Calculated properties

- Na2CuP (P6_3/mmc): HSE06 calculated direct band gap 0.51 eV, D_calc 3.16 g/cm3
- CsCuF3 (C2/c): r2SCAN volume per atom 18.2 A^3/atom
- NbI4 (Cmc21): r2SCAN+rVV10 calculated energy gap 0.53 eV
- RbCu2FeS3 (Pmm2): r2SCAN+rVV10 formation energy per atom -0.66 eV per atom
- La3Mn2As2F7 (C2/m): r2SCAN+U volume per atom 20.6 A^3/atom
- RbTlSe (Pnma): r2SCAN+rVV10 formation energy per atom -0.89 eV per atom
- orthorhombic lead fluoride: r2SCAN+rVV10 volume per atom 15.6 A^3/atom [observed: volume 16.01 Å³/atom (diffraction)]
- La3YO6 (Pm): r2SCAN volume per atom 15.7 A^3/atom
- CaIn2Sb2 (P6_3/mmc): r2SCAN+rVV10 formation energy per atom -0.57 eV per atom
- magnesium thiogallate (MgGa2S4) (I-4): G0W0 with the Wannier-Mott model (from r2SCAN) lowest direct excitonic transition energy from G₀W₀ and the Bethe–Salpeter equation 4.46 eV
- Li3ScBr4Cl2 (C2): r2SCAN volume per atom 23.9 A^3/atom
- Ag2SnSe3 (Cc): r2SCAN+rVV10 net spin moment 0.00 Bohr magnetons per atom
- BeGa2Se4 (I-4): rev-vdW-DF2 volume per atom 22.4 A^3/atom
- Sm2Mg5Ni2Cd (P4/m): r2SCAN D_calc 5.09 g/cm3, ΔE vs. competing phases 30 meV/atom, DOS(E_F) 0.60 per eV per atom
- thallium cadmium triiodide (TlCdI3) (Pnma): HSE06 calculated energy gap 2.83 eV
- UPtIn (P-62m): r2SCAN maximum local magnetic moment 2.39 μ_B, magnetization 0.00 T, magnitude of the spin polarisation of the Fermi-level density of states 0.0 %, energy of the lowest non-ferromagnetic order relative to the ferromagnetic state -6 meV per magnetic atom [observed: saturation moment per atom 0.0833 μB (Fe2P type, polycrystal, 4.2 K, spontaneous moment)]
- CsVBr4 (P4/mbm): r2SCAN+U+rVV10 maximum local magnetic moment 1.87 μ_B, magnetization 0.00 T, energy of the lowest non-ferromagnetic order relative to the ferromagnetic state -1.4 meV per magnetic atom
- perovskite LiNiH3: PBE volume per atom 6.8 A^3/atom
- NaFe4Sb12 (Im-3): r2SCAN maximum local magnetic moment 1.64 μ_B, magnetization 0.00 T, magnitude of the spin polarisation of the Fermi-level density of states 0.0 %, energy of the lowest non-ferromagnetic order relative to the ferromagnetic state -48 meV per magnetic atom [observed: ordered moment 0.6 μB (filled skutterudite, powder, for Fe, 2 K, neutron diffraction)]
- RbCuTe (P6_3/mmc): PBE calculated energy gap 0.47 eV
- Fe(OH)2Cl·H2O (P1): r2SCAN+rVV10 calculated direct band gap 1.46 eV
- EuCrO2 (P4/mmm): r2SCAN maximum local magnetic moment 6.55 μ_B, magnetization 0.00 T, magnitude of the spin polarisation of the Fermi-level density of states 0.0 %, energy of the lowest non-ferromagnetic order relative to the ferromagnetic state -175 meV per magnetic atom
- Sr2Au3Cd (Cm): r2SCAN net spin moment 0.00 Bohr magnetons per atom
- CaMn2P2 (P-3m1): HSE06+D3 calculated direct band gap 2.09 eV, D_calc 3.64 g/cm3